wolframite nickel tungstate (AFM stacking of FM (001) layers) was studied in PBE+U, where its largest local spin magnetic moment μ_spin equals 1.704 μB. Experiment gives NiWO4 (P2/c) an ordered moment of 2.25 μB (for Ni, by neutron diffraction, on a single crystal).
Within DFT-PBEsol, simple cubic arsenic (remark: doubtful) is found to have a N(E) within ~0.2 eV of E_F of 0.402 states/eV per atom.
the potassium scandium hafnium oxide KScHf2O6 (Amm2) was studied in DFT-PBEsol, where its calculated direct gap E_g,dir equals 3.630 eV.
ordered AlAs0.5P0.5 (P3m1) was studied in GW (G₀W₀@LDA), where its calculated direct gap E_g,dir equals 2.337 eV.
Zn2Sc3AlO8 (R-3m) (+1% biaxial strain in the (0001) plane) was studied in PET-MAD-S 1.6 (machine-learned potential), where its volume per atom equals 11.4 Å³ per atom.
MoSiC2 (P3m1) was studied in DFT-PBE, where its N(E) within ~0.2 eV of E_F equals 0.436 states/eV per atom.
AuAgO8I2 (R3m) was studied in MACE-MPA-0+D3(BJ) (machine-learned potential), where its volume per atom equals 32.6 Å³ per atom.
Within DFT-r2SCAN, a 2D sheet of niobium tin telluride NbSnTe4 is found to have a work function φ of 5.17 eV.
MnCoP (P-62m) (+1.2% biaxial strain in the (0001) plane) was studied in DFT-PBE, where its cell parameter a equals 5.915 Å, its c-axis length equals 3.404 Å, its ρ equals 6.996 g/cc, its average nearest-neighbor distance ⟨d_NN⟩ equals 2.295 Å, its shortest center-to-vertex distance in the Mn coordination polyhedron equals 2.401 Å and its longest Mn bond length in the first coordination shell equals 2.705 Å.
the barium titanium tin oxide Ba2TiSnO6 (Fm-3m) was studied in r²SCAN+rVV10 (remark: doubtful: it includes the strain energy of another functional's geometry), where its formation enthalpy equals -3.04 eV per atom.
Within DFT-PBE, the potassium iron cobalt selenide K2FeCoSe4 (C2) (-1.2% isotropic strain within the (001) plane) is found to have a cell parameter a of 7.205 Å, a b-axis length of 11.62 Å, a c-axis length of 5.565 Å, a ρ of 3.925 g/cc, an average nearest-neighbor distance ⟨d_NN⟩ of 2.603 Å and a shortest center-to-vertex distance in the Se coordination polyhedron of 2.322 Å.
Within GFN1-xTB (tight binding), IrCo3Si8 (Cmmm) is found to have a volume per atom of 14.4 Å³ per atom.
Within DFT-r2SCAN, HfRhGe (P-62m) (-1% biaxial strain in the (0001) plane) is found to have a cell parameter a of 6.504 Å, a c-axis length of 3.959 Å, a ρ of 12.16 g/cc, an average nearest-neighbor distance ⟨d_NN⟩ of 2.592 Å, a shortest center-to-vertex distance in the Hf coordination polyhedron of 2.768 Å and a longest Hf bond length in the first coordination shell of 3.351 Å. In experiments on unstrained HfRhGe (P-62m), a = 6.591, c = 3.882 Å (X-ray powder diffraction).
Within DFT (LDA), the tantalum molybdenum oxide Ta2Mo2O11 (R-3m) is found to have a calculated direct gap E_g,dir of 2.471 eV.
Within LAK, rock-salt VN (Fm-3m) is found to have a formation enthalpy of -1.06 eV per atom. Experimentally, VN (Fm-3m) has a formation enthalpy of -217.2 kJ/mol (298 K).
wurtzite AlP (P63mc) was studied in DFT-r2SCAN, where its calculated direct gap E_g,dir equals 2.924 eV. In the lab, AlP (F-43m) shows a smallest direct gap of 3.62 eV.
ZnCdGaAl3O8 (R3m) (+0.75% isotropic strain within the (0001) plane) was studied in DFT-r2SCAN, where its harmonic average of the effective mass of holes over crystal directions equals 1.680 mₑ.
Within PBE+D3(BJ), AlB5N5P (Cm) is found to have a volume per atom of 11.9 Å³ per atom.
Within DFT-r2SCAN, the tin molybdenum selenide SnMoSe4 (P2/m) (remark: doubtful: it includes the strain energy of another functional's geometry) is found to have a formation enthalpy of -0.37 eV per atom.
Within HSE06@PBE, Ga7P4As3 (Cm) is found to have a calculated direct gap E_g,dir of 2.097 eV.
InAlAsP (Pmm2) was studied in PET-OMat-S (machine-learned potential), where its formation enthalpy equals -0.37 eV per atom.
Within DFT-r2SCAN, HfSiO4 (P2) (-2.25% uniaxial strain along [010]) is found to have an electron effective mass of 0.61 mₑ.
Within DFT-r2SCAN, TaW3S7Se (P3m1) is found to have a N(E) within ~0.4 eV of E_F of 0.170 states/eV per atom.
Within PBE+D3(BJ), BiSb3Te6 (R-3m) is found to have a volume per atom of 32.0 Å³ per atom.